First-principles data

- carborundum (Imm2), neutral Cu interstitial (Cu_i), 30-site supercell, μ_Si at the Si-rich limit: PBE formation energy 2.39 eV
- TiTaSi4 (F222), Nb on the Ti site (Nb_Ti), 1-in-6 replacement: PET-OMat-S (machine-learned potential) substitution energy 0.00 eV
- trigermanium tetranitride (I-43d), O on the N site (O_N), 1-in-16 replacement: PBEsol substitution energy -0.48 eV
- InSb3Se3Te3, neutral antisite Te on the Se sublattice (Te_Se) (site 2 of 3) in a sheet, 20-site supercell, all Δμ = 0 relative to the elemental phases: PBEsol formation energy 0.20 eV
- B19 MoIr, (100) facet, 6.7 Å thick film: PBE density of states within about 0.2 eV of the Fermi level 1.106 states/eV per atom
- LaYCl6 (P-6): PBE (remark: doubtful) hole mass (harmonic mean over directions) 1.891 m_e
- YPbPS (P4/mmm), (110) facet, 5.8 Å thick film: PBE surface energy 0.40 J/m²
- MgHgSeTe (R3m), neutral antisite Mg on the Te sublattice (Mg_Te), 28-site supercell, all Δμ = 0 relative to the elemental phases: MACE-MPA-0+D3(BJ) (machine-learned potential) formation energy 0.26 eV
- rock-salt CaTe (Fm-3m), (001) surface, 9.4 Å film: PW91 (remark: doubtful: it includes the strain energy of another functional's geometry) surface energy 0.28 J/m²
- In4PAsSb2 (R3m), neutral antisite P on the As sublattice (P_As), 32-atom simulation cell: r2SCAN (remark: doubtful) density of states within about 0.4 eV of the Fermi level 0.041 states/eV per atom
- rock-salt LiCl (Fm-3m), (110) surface, 10.7 Å film: PBE theoretical smallest direct gap 5.161 eV [experimental value: bulk LiCl (Fm-3m): band gap 9.4 eV]
- GaAl7As8 (P-4m2), Si substituting for Al (site 3 of 3), 1 in 14: r2SCAN0 (remark: doubtful) net spin moment of the cell 0.000 μB, largest spin moment on one atom 0.000 μB
- cubic sodium wolframate: r2SCAN formation energy -2.34 eV per atom [experimental value: formation enthalpy -1544.7 kJ/mol (single crystal, 298.15 K, solution calorimetry)]
- rock-salt TiN (Fm-3m): r2SCAN+rVV10 density of states within about 0.4 eV of the Fermi level 0.397 states/eV per atom, shear modulus (Hill average) 193.5 GPa, Young's modulus (Hill average) 478.4 GPa, elastic constant C11 604.8 GPa, elastic constant C12 150.4 GPa, elastic constant C44 173.9 GPa [experimental value: shear modulus 192 GPa (cubic), Young's modulus 440 GPa, C11 625 GPa (cubic), C12 171 GPa (cubic), C44 163 GPa (cubic)]
- WMo (Cmme), (110) surface, 6.4 Å film: PBE+rVV10L theoretical band gap 0.00 eV
- 1T-SnSe2 (P-3m1), sheet, 2 layers: PBE0@PBE theoretical smallest direct gap 2.245 eV [experimental value: bulk SnSe2 (P-3m1): smallest direct gap 1.62 eV (optical measurement)]